Calculated properties

At the r2SCAN+rVV10 level, TiZr2S3Cl3 in P21/m shows a volume of 22.5 Å³/atom.
At the r2SCAN+rVV10 level, Bi2O2ICl in P4mm shows a volume of 21.6 Å³/atom.
According to r2SCAN, AcCsSiO4 in P212121 has a volume of 16.2 Å³/atom.
At the PBEsol level, TaNbGeSi3 in P4mm shows a volume of 14.8 Å³/atom.
At the PBEsol level, Al3La4 in P6/mmm shows a volume of 26.5 Å³/atom.
At the vdW-DF3-opt2 level, LuS2 in Pnma shows a volume of 18.8 Å³/atom.
At the r2SCAN level, GaTlGeSiO6 in I41/a shows a volume of 15.8 Å³/atom.
According to r2SCAN, NaB12 in I-42m has a volume of 7.9 Å³/atom.
At the r2SCAN level, RhAlMgO4 in Imma shows a volume of 10.3 Å³/atom.
According to r2SCAN+U, VCdO3 in P-1 has a volume of 11.7 Å³/atom. Experimentally, VCdO3 (Pnma) has a volume of 13.39 Å³/atom (diffraction).
According to r2SCAN+rVV10, Al5Sb3Te3 in Pmm2 has a volume of 30.6 Å³/atom.
According to r2SCAN+U, TiMgTeO6 in P42nm has a volume of 10.8 Å³/atom.
At the r2SCAN level, BePtV6 in Pm-3 shows a volume of 13.0 Å³/atom.
According to r2SCAN, OsYb2H6 in Fm-3m has a volume of 10.2 Å³/atom.
According to r2SCAN+rVV10, MgZnBe2S4 in I-4 has a volume of 17.3 Å³/atom.
According to HSE06, TiMn5O12 in Cmmm has a volume of 9.3 Å³/atom.
According to r2SCAN, HgSb2 in Pna21 has a volume of 35.8 Å³/atom.
At the r2SCANh level, Zn4SrBaP4 in P-3m1 shows a volume of 21.3 Å³/atom.
According to r2SCAN+rVV10, CdCs2GeTe4 in Fddd has a volume of 40.6 Å³/atom.
At the r2SCAN+rVV10 level, BaIn4Te7 in Pmn21 shows a volume of 37.2 Å³/atom.
At the r2SCAN level, Ni4TiH in P4/mmm shows a volume of 9.7 Å³/atom.
According to r2SCAN+rVV10, GaF in P4/nmm has a volume of 15.2 Å³/atom.
According to r2SCAN+rVV10, Mg3As2Te2Se4 in R-3m has a volume of 23.4 Å³/atom.
According to r2SCAN+U, CuNdO3 in R-3c has a volume of 11.2 Å³/atom.